Computed values

When Ti4Pt (R-3m, no. 166) is calculated with r²SCAN+SOC, the volume is 16 Å³ per atom.
When BaSrMgMoO6 (F-43m, no. 216) is calculated with DFT-PBEsol, the volume is 13 Å³ per atom.
When BiSc3Se6 (Pm, no. 6) is calculated with rVV10, the volume is 26 Å³ per atom.
We ran PET-OMat-S (machine-learned potential) on NaAsTe2 (R-3m, no. 166) and found that its volume is 29 Å³ per atom.
We ran r²SCAN+SOC on Hf4InPC2 (P-6m2) and found that its volume is 16 Å³ per atom.
We ran DFT-HSE06 on VP4 (C2/c) and found that its volume is 15 Å³ per atom.
We ran DFT-PBEsol on MgHgZnSe3 (P3m1, no. 156) (-1% equibiaxial strain in (11-20)) and found that its volume is 25 Å³ per atom.
We ran DFT (LDA) on SnSe2 (R-3m, no. 166) (remark: doubtful: it relaxed to a cell whose proportions differ from the given one's by over 8%) and found that its volume is 25 Å³ per atom. Experiment gives SnSe2 (P-3m1) a volume of 25.73 Å³/atom (diffraction).
When SrBi2HfO6 (R3, no. 146) is calculated with DFT-PBEsol, the volume is 15 Å³ per atom.
When NaGeH3 (P2_1/m, no. 11) is calculated with PET-MAD-S 1.6 (machine-learned potential), the volume is 14 Å³ per atom.
We ran DFT-PBEsol on AgAsO3 (R-3) and found that its volume is 12 Å³ per atom. As measured, AgAsO3 (Pca21) has a volume of 13.57 Å³/atom (diffraction).
We ran PET-OMAD-S (machine-learned potential) on InTe (Immm, no. 71) and found that its volume is 29 Å³ per atom. In experiments on InTe (Fm-3m), the volume is 29.22 Å³/atom (diffraction).
When Zn2HgSTe2 (Imm2, no. 44) is calculated with MACE-MPA-0 (machine-learned potential), the volume is 29 Å³ per atom.
We ran r²SCAN+rVV10 on Mg6NPSb2 (Fm-3m) and found that its volume is 19 Å³ per atom.
When RbKAlF5 (Pmmm, no. 47) is calculated with vdW-DF3-opt2, the volume is 17 Å³ per atom.
We ran DFT-r2SCAN on NaTbO2 (I4_1/amd, no. 141) (+0.5% equibiaxial strain in (001)) and found that its volume is 14 Å³ per atom.
When BaScMg (Imma, no. 74) is calculated with PET-MAD-S 1.6 (machine-learned potential), the volume is 34 Å³ per atom.
We ran DFT-PBEsol on Ta2Al (I4/mmm, no. 139) and found that its volume is 17 Å³ per atom.
When WPt5 (P-62m, no. 189) is calculated with DFT-r2SCAN, the volume is 15 Å³ per atom.
When LiMgLaPd2 (F222) is calculated with PET-MAD-S 1.6 (machine-learned potential), the volume is 20 Å³ per atom.
When LaAuGa6 (P4/mmm) (-2% biaxial strain in the (100) plane) is calculated with r²SCAN-L, the volume is 19 Å³ per atom.
We ran SevenNet-0 (machine-learned potential) on Ba2CuAuO4 (P4/mmm) (-1% biaxial strain in the (100) plane) and found that its volume is 18 Å³ per atom.
When Ga4AlAs3Sb2 (R3m) (-2.4% biaxial strain in the (10-10) plane) is calculated with DFT-PBEsol, the volume is 24 Å³ per atom.
When GeSiS2Se2 (C2, no. 5) is calculated with PET-OMat-S (machine-learned potential), the volume is 27 Å³ per atom.
When CaSnS2 (P4/mmm, no. 123) is calculated with PET-OMat-S (machine-learned potential), the volume is 24 Å³ per atom.
We ran DFT-HSE06 on AgCuSn2 (P4/mmm) and found that its volume is 20 Å³ per atom.
We ran DFT-r2SCAN on BaPt2Zn2 (I4/mmm, no. 139) and found that its volume is 21 Å³ per atom.
When Sn2O3 (C2/m) is calculated with DFT (LDA), the volume is 15 Å³ per atom.
We ran DFT-r2SCAN on ZnCdS2 (I-42d, no. 122) and found that its volume is 22 Å³ per atom.
We ran r²SCAN+SOC on PdPt2Bi2 (R-3m, no. 166) (+1% equibiaxial strain in (0001)) and found that its volume is 22 Å³ per atom.
We ran DFT-HSE06 on SnS2 (P2_1, no. 4) and found that its volume is 31 Å³ per atom.
We ran r²SCAN+D3(BJ)-ATM on wurtzite GaAs (-3% equibiaxial strain in (11-20)) and found that its volume is 22 Å³ per atom. Experimentally, unstrained GaAs (F-43m) has a volume of 22.59 Å³/atom (diffraction).